DFT results

B2 CoGa (space group Pm-3m), double counting: fixed, bands: pbesol, kelvin: 600; PBEsol+DMFT at 600 K with a fixed double counting, paramagnetic; energy gap from paramagnetic DMFT 0.0 eV; correlation-induced mass enhancement calculated with DMFT 1.54; DMFT electronic specific heat coefficient per formula unit 3.9 mJ/(mol K²); largest long-time local moment (z component, paramagnetic DMFT) 0.22 Bohr magnetons; largest instantaneous local magnetic moment along one axis from DMFT 1.38 Bohr magnetons
SnMoSe5 (space group P1); r²SCAN+rVV10; mean atomic volume 24.8 A^3/atom
Mg6Mo2O9 (space group P-31m); r²SCAN+U; bulk modulus B 158 GPa
Ta3MoNi8Ga4 (space group Pm-3m); r2SCAN; G 49 GPa; modulus of elasticity 136 GPa
Zn4O2NF (space group I-4); HSE06; calculated E_g 2.13 eV
HfMoO4 (space group P-4m2); r²SCAN+U; mean atomic volume 10.5 A^3/atom
Au2RuO5 (space group Pmmm); r2SCAN; mean atomic volume 13.9 A^3/atom
Mn2NiCu (space group I4/mmm); r2SCAN; ΔE_f -0.14 eV/atom
rhombohedral bismuth; r²SCAN+rVV10; G 17 GPa; modulus of elasticity 44 GPa [experimental value: shear modulus 12 GPa (static), Young's modulus 32 GPa (in tension)]
MnRuIrSi (space group F-43m); r2SCAN; ferromagnetic stabilization energy relative to the lowest competing magnetic order -5 meV per magnetic atom
LiB2C5N (space group Amm2); r2SCAN; bulk modulus B 132 GPa
CuGaAl2PN5 (space group P1); HSE06; calculated E_g 3.27 eV
Bi3S5 (space group C2/m); r²SCAN+rVV10; ΔE_f -0.37 eV/atom
Ti2TcO6 (space group Pbcn); r2SCAN; ΔE_f -2.74 eV/atom
Fe9Sn (space group P-1); r2SCAN; ΔE_f 0.02 eV/atom
Ba3CaGeN4 (space group P21/c); r2SCAN; calculated E_g 1.31 eV
FePd7 (space group I4/mmm); r2SCAN; spin-spiral stabilization energy relative to the most stable collinear configuration 0.0 meV per magnetic atom; relative reduction in the energy cost of a spin twist due to competing magnetic couplings 0.00 %; canting angle from collinear alignment of the spin spiral's closest spins that rotate relative to each other 0.00 °; spin-spiral twist rate q 0 ° per nm
Ga3AlO3 (space group C2/m); r2SCAN; mean atomic volume 12.7 A^3/atom
Ca2Si (space group Pbcm); r2SCAN; ΔE_f -0.48 eV/atom [experimental value: Ca2Si (Pnma): formation enthalpy -168 kJ/mol (powder, 298 K, Knudsen effusion mass spectrometry and microbalance)]
Nb2Mn3Al(20-23) slab (space group P63/mmc); r2SCAN; surface energy 2.42 J m⁻²
Ba3Ir2O9 (space group R-3m); r2SCAN; mass per unit volume 7.98 g/cm3; formation energy with respect to competing phases 10 meV/atom; cohesive energy per atom 5.18 eV/atom
Ti5V6O16 (space group R-3m); r²SCAN+U; mass per unit volume 4.37 g/cm3; formation energy with respect to competing phases 73 meV/atom; total density of states (TDOS) at E_F 0.10 per eV per atom
ErMn2 (space group P63/mmc); r2SCAN (remark: 4f moments left out); largest atomic magnetic moment 3.83 Bohr magnetons; saturation magnetic polarisation J_s 0.00 T; absolute DOS spin polarization at E_F 0.00 %; ferromagnetic stabilization energy relative to the lowest competing magnetic order -271 meV per magnetic atom [experimental value: saturation moment per atom 2.62 μB (C14 (MgZn2 type))]
Y2W2Fe3Co12 (space group R-3m); r2SCAN; largest atomic magnetic moment 2.53 Bohr magnetons; saturation magnetic polarisation J_s 1.18 T; absolute DOS spin polarization at E_F 39 %; ferromagnetic stabilization energy relative to the lowest competing magnetic order 63 meV per magnetic atom